{"compound": "C2 In1 La6 Sb1", "space_group": "Fm-3m", "method": "LAK", "DOS within ~0.2 eV of EF [states/eV per atom]": 0.468}
{"compound": "C10H6Tl2F4N4", "space_group": "C2/m", "system": "at 4 GPa", "method": "HSE06+D3(BJ)", "remark": "without LO-TO splitting", "maximum zone-center phonon frequency (no LO-TO splitting) [cm⁻¹]": 3314}
{"compound": "lead hafnium tin oxide Pb2HfSnO6", "space_group": "Fm-3m", "method": "AM05", "conduction-band effective mass [m0]": 0.28}
{"compound": "Ta-W compound Ta3W", "space_group": "Immm", "system": "under +3.6% shear between [100] and [010]", "method": "r2SCAN meta-GGA", "mean NN distance [angstrom]": 2.765, "shortest W nearest-neighbour distance [angstrom]": 2.760, "longest center-to-vertex distance in the W coordination polyhedron [angstrom]": 2.877}
{"compound": "Ti-Mo-Al compound Ti3MoAl2", "space_group": "P-3m1", "system": "uniaxial strain ε = -1.5% along [0001]", "method": "DFT (PBEsol)", "remark": "doubtful: the average over energy may be far from the value at the Fermi level itself, and can even change the other way", "DOS within ~0.2 eV of EF [states/eV per atom]": 0.446}
{"compound": "SnCl2", "space_group": "P63mc", "method": "HSE06 hybrid DFT", "calculated band gap [eV]": 3.2, "experiment": "SnCl2 (Pnma): band gap 3.9 eV (300 K, diffuse reflectance)"}
{"compound": "potassium palladium mercury chloride K2PdHg2Cl8", "space_group": "C2/m", "system": "+1.5% (100) biaxial strain", "method": "DFT-LDA", "remark": "doubtful: it relaxed to a cell whose proportions differ from the given one's by over 8%", "volume per atom [Å³ per atom]": 23}
{"compound": "scandium rhenium platinum silicide Sc2RePt3Si4", "space_group": "P-4m2", "method": "HSE06 hybrid DFT", "DOS within ~0.2 eV of EF [states/eV per atom]": 0.293}
{"compound": "Ti-V-Mo-Co compound Ti3V3MoCo", "space_group": "R-3", "method": "HSE06 hybrid DFT", "volume per atom [Å³ per atom]": 14}
{"compound": "C1 Hf2 N4", "space_group": "P-3m1", "system": "+1% (0001) biaxial strain", "method": "DFT (PBEsol)", "volume per atom [Å³ per atom]": 12}
{"compound": "NiAlSn", "space_group": "F-43m", "system": "on the lattice of NiAlGe", "method": "DFT (PBEsol)", "ΘD (elastic) [K]": 403.2}
{"compound": "ordered GeS0.25Se0.5Te0.25", "space_group": "R3m", "method": "HSE06 hybrid DFT", "calculated band gap [eV]": 0.6}
{"compound": "ordered Sn0.2Ge0.8O", "space_group": "C2/m", "method": "DFT (PBEsol)", "mean bond length between the O site and its 6 nearest neighbours [angstrom]": 2.342}
{"compound": "CaO2", "space_group": "I4/mmm", "system": "at 8 GPa", "method": "HSE06 hybrid DFT", "calculated direct gap Eg,dir [eV]": 4.838}
{"compound": "Cl5 H1 Si2", "space_group": "P21/c", "system": "uniaxial strain ε = +1.2% along [001]", "method": "HSE06+D3", "calculated band gap [eV]": 6.1}
{"compound": "ordered In0.2Al0.8P0.8As0.2", "space_group": "I-4", "method": "PBEsol+D3(BJ)", "volume per atom [Å³ per atom]": 21}